Simulation summary

zinc-blende GaN / rev-vdW-DF2 / cell volume per atom: 11.8 A^3/atom [experiment: GaN (P63mc): volume 11.52 Å³/atom (diffraction)]
ordered AlP$_{0.5}$As$_{0.5}$ (R3m, rhombohedral), -1.2% biaxial strain in the (0001) plane / GGA-PBEsol (remark: without LO-TO splitting) / ω$_{max}$(Γ): 423 cm^-1